First-principles data

r2SCAN+rVV10 gives the (100) surface of Ca4P2Te in I-42d (remark: may be polar) a surface energy σ of 1.03 J m⁻².
r²SCAN predicts that TlBiO4 in Pmc21 has a bulk modulus K of 39 GPa.
r²SCAN gives Ca3FeO5 in #194 a crystal density of 3.68 g/cm^3, a formation energy with respect to competing phases of 55 meV/atom and an E_coh of 5.44 eV atom⁻¹.
r²SCAN gives ScW2Ge in #51 an average volume per atom of 17.5 Å^3/atom.
r2SCAN+U predicts that LiNiO2 in #14 has an average volume per atom of 8.4 Å^3/atom.
r²SCAN gives Hf3BN5 in P2/m a magnetic moment per atom of 0.00 Bohr magnetons per atom.
r2SCAN+U gives La2TiO5 in Pnma a magnetic moment per atom of 0.00 Bohr magnetons per atom.
r²SCAN predicts that the LiBrF4 (001) surface in #129 has a surface energy σ of 0.01 J m⁻².
r²SCAN gives Ba2HfOS3 in #58 a crystal density of 4.95 g/cm^3, a formation energy with respect to competing phases of 290 meV/atom and an E_coh of 5.51 eV atom⁻¹.
r²SCAN predicts that YRhSb in P-62m has a shear modulus μ of 52 GPa and a Young's modulus of 135 GPa.
r²SCAN predicts that LiAl2H7 in #15 has a crystal density of 1.35 g/cm^3, a formation energy with respect to competing phases of 7 meV/atom and an E_coh of 2.67 eV atom⁻¹.
In the lab, Ag2Se (P212121) shows a formation enthalpy of -9 kcal/mol (298 K). r2SCAN+D4 gives Ag2Se in #164 a formation energy from the elements of -0.07 eV atom⁻¹.
r²SCAN predicts that ordered Sc0.4Ga0.6N in #36 has a formation energy from the elements of -1.11 eV atom⁻¹.
r²SCAN gives ErFeZn2 in #2 a crystal density of 8.42 g/cm^3, a formation energy with respect to competing phases of 52 meV/atom and an electronic density of states at the Fermi level N(EF) of 0.51 per eV per atom.
Experimentally, Rh (Fm-3m) has a volume of 13.75 Å³/atom (diffraction). r²SCAN predicts that Rh in Fm-3m has an average volume per atom of 13.7 Å^3/atom.
r²SCAN predicts that Ni3ZnAs2 in #191 has a magnetic moment per atom of 0.00 Bohr magnetons per atom.
r²SCAN gives AgH2F3 in C2/c a computed bandgap of 2.74 eV.
r2SCAN+rVV10 gives BiScIrO6 in #18 a formation energy from the elements of -1.82 eV atom⁻¹.
derived from AFQMC on cohesion (with the RPA's size correction) gives CsAgMoS4 in #82 a correlation contribution to E_coh of 2.44 eV atom⁻¹.
r2SCAN+rVV10 gives the PtSnSe3 (103) surface in #62 a surface energy σ of 0.35 J m⁻².
diffusion Monte Carlo on cohesion (with LDA's fixed nodes) gives SrSiN2 in #64 an E_coh (DMC) of 5.42 eV atom⁻¹.
r2SCAN+U predicts that La2CuMnO6 in #2 has a shear modulus μ of 67 GPa and a Young's modulus of 176 GPa.
r2SCAN+U predicts that NdCuO3 in #167 has an average volume per atom of 11.2 Å^3/atom.
Measurements on Mn3NiN (Pm-3m) find a volume of 11.74 Å³/atom (diffraction). r²SCAN gives antiperovskite Mn3NiN an average volume per atom of 11.7 Å^3/atom.